Calculated properties

r2SCAN meta-GGA run on KNb2N3 (R-3m) finished: incompressibility = 180 GPa
r2SCAN meta-GGA run on Lu3HfN4 (R-3m) finished: magnetic moment = 0.0 μB per atom
r2SCAN meta-GGA run on LiMg2Pd2 (I4/mmm) finished: incompressibility = 67 GPa
r2SCAN meta-GGA run on AlRe2Rh2Si2Ti2 (I4/mmm) finished: mass density = 10.03 g/cm^3, energy above the convex hull of competing phases = 81 meV atom⁻¹, cohesive energy per atom = 6.15 eV atom⁻¹, total density of states (TDOS) at EF = 0.34 per eV per atom
r2SCAN+rVV10 run on RbLa4InTe4 (C2/m), (021) surface finished: specific surface energy = 0.8 J/m²
LAK run on Be2GaSi2N5 (Cc) finished: mean atomic volume = 9 Å³/atom
r2SCAN+rVV10 run on Bi3Nb2Sc3 (P6_3/mcm), (10-10)-oriented surface finished: work function = 3.5 eV
HSE06 hybrid DFT run on CaHfO3 (R3c) finished: theoretical band-gap energy = 6.4 eV
HSE06 hybrid DFT run on P8Sn5Zn2 (P-42m) finished: theoretical Eg^dir = 1.37 eV
evGW0 run on CdGeLi2Se4 (Pmn2_1) finished: theoretical band-gap energy = 3.2 eV [measured: CdGeLi2Se4 (Pna21): band gap = 2.5 eV (powder, diffuse reflectance)]
r2SCAN+rVV10 run on K2Ti3Te4 (C2/m) (remark: the magnetic order is undecided) finished: magnetic moment = 0.0 μB per atom
r2SCAN+D4 run on S6Ti7 (P6_3/mmc) finished: mass density = 4.15 g/cm^3, energy above the convex hull of competing phases = 242 meV atom⁻¹, total density of states (TDOS) at EF = 0.49 per eV per atom
r2SCAN+rVV10 run on La2Th (P6/mmm), (11-20) surface finished: specific surface energy = 1.0 J/m²
r2SCAN meta-GGA run on Al3CuN5P (C222_1) finished: mean atomic volume = 10 Å³/atom
r2SCAN meta-GGA run on Ti4GaN2 (Cmcm) finished: mean atomic volume = 12 Å³/atom
r2SCAN meta-GGA run on Cd2Cs2O3 (P2_1/c), O_i finished: O–host binding energy for a single guest atom = -0.25 eV, volume occupied by a single inserted O atom = 19.1 Å³, Δμ_tot of the cell upon incorporation of a single O atom = 0.00 Bohr magnetons